Computed values

Crystal & Symmetry & Case & Functional & Remark & Result & experiment \\
\hline
CuAl2-type iron digermanide & - & - & r2SCAN+D3 & - & lattice constant a 5.868 Å; lattice constant c 4.879 Å & a = 5.9, c = 4.94 Å (tetragonal) \\
Ba3GeS5 & Pnma & after r2SCAN+rVV10 structural relaxation & r2SCAN0 & - & computed least direct gap 4.22 eV & band gap = 3.0 eV (orthorhombic, single crystal) \\
orthorhombic calcium dibromide & - & - & MS2 & - & lattice constant a 6.596 Å; lattice constant b 6.925 Å; lattice constant c 4.352 Å & a = 6.584, b = 6.871, c = 4.342 Å (diffraction, on the paper's own axes) \\
CsCl-type CsI & Pm-3m & - & optB88-vdW & - & lattice constant a 4.547 Å & a = 4.57 Å (CsCl type, 298 K) \\
α-Ti & P63/mmc & - & revPBE+D3 & - & isotropic shear modulus 52.0 GPa; isotropic Young's modulus 137 GPa; isotropic Poisson's ratio 0.316; elastic constant C11 196 GPa; elastic constant C12 90.3 GPa; elastic constant C13 82.7 GPa & shear modulus = 44 GPa (α (hcp), 293 K), Young's modulus = 107 GPa (in tension), Poisson's ratio = 0.34 (>99% pure), C11 = 162.4 GPa (single crystal), C12 = 92 GPa (hcp), C13 = 66 GPa (α (hcp), single crystal, 298 K) \\
SrAuSi3 & I4mm & - & HSE06+D3 & - & energy of formation -0.43 eV/atom & - \\
orthorhombic gadolinium scandium oxide & - & at the r2SCAN+D4 geometry & HSE06 & on the structure from r²SCAN+D4 & electronic permittivity 4.21 & - \\
sylvanite (AgAuTe4) & - & - & HSEsol & - & bulk modulus 38 GPa & bulk modulus = 41.1 GPa (low-pressure monoclinic P2/c, single crystal, 300 K, high-pressure XRD) \\